Calculated properties

Formula, Symmetry, Case, Functional, Atomic volume [Å³/atom], experiment
trigonal RbMgSbI6, P312, at 4 GPa, PET-OMAD-S (machine-learned potential), 36.0, -
monoclinic NbSe2, C2/m, -, rev-vdW-DF2, 22.1, NbSe2 (P-6m2): volume = 22.24 Å³/atom (diffraction)
cubic Hf2MnIr, Fm-3m, -, r²SCAN, 16.4, -
tetragonal HfZrTa2Ge2, I4mm, -, r2SCAN+SOC, 18.4, -
AgIn2AsS2, I-4m2, at 4 GPa, GGA-PBEsol, 23.9, -
hexagonal TiHf2B6, P6/mmm, -, GGA-PBEsol, 9.3, -
scheelite-type BiAsO4, -, -, MACE-MPA-0 (machine-learned potential), 13.2, volume = 12.58 Å³/atom (diffraction)
Cs3K2AgSb2, R-3m, -1.5% biaxial strain in the (0001) plane, TPSSh, 41.7, -
tetragonal HfS, I4_1md, -2% biaxial strain in the (001) plane, MACE-MPA-0+D3(BJ) (machine-learned potential), 16.5, -
MgTe, Fm-3m, -, PET-OMAD-S+D3(BJ) (machine-learned potential), 24.5, MgTe (P63mc): volume = 33.00 Å³/atom (diffraction)
orthorhombic InAl2P3, Imm2, -, r²SCAN, 22.0, -
rhombohedral Cd3ZnSTe3, R3m, -, r²SCAN, 30.9, -
3R-MoTe2, R3m, +1.5% biaxial strain in the (0001) plane, r2SCAN+rVV10, 26.4, unstrained MoTe2 (P63/mmc): volume = 24.96 Å³/atom (diffraction)
tetragonal Zn2SnGeAs4, I-4, -, SevenNet-l3i5 (machine-learned potential), 25.0, -
trigonal Sn5GeSi3C3, P31m, -, optPBE-vdW, 21.4, -
CdZn5S4Se2, P3m1, at 2 GPa, WC, 20.5, -
trigonal NaCaLaF6, P3, -1% biaxial strain in the (0001) plane, r2SCAN+SOC, 13.1, -
Mg2CdO3, P-3m1, -1.6% biaxial strain in the (10-10) plane, mBEEF, 10.4, -
pyrochlore Lu2Ti2O7, -, -0.5% uniaxial strain along [001], r2SCAN+rVV10+SOC, 11.2, -
hexagonal AlSb, P6_3/mmc, -, GGA-PBEsol, 23.0, AlSb (F-43m): volume = 28.86 Å³/atom (diffraction)
cubic FeNbF6, Fm-3m, +1% biaxial strain in the (001) plane, LDA, 15.6, unstrained FeNbF6 (R-3): volume = 14.92 Å³/atom (diffraction)
Ti2NbIr, Ama2, -, PET-OMAD-S (machine-learned potential), 15.7, -
orthorhombic SrCaSc2Sb2O2, Pmm2, -, HSE, 24.5, -
MgGeP2, I-42d, -, LDA, 21.5, -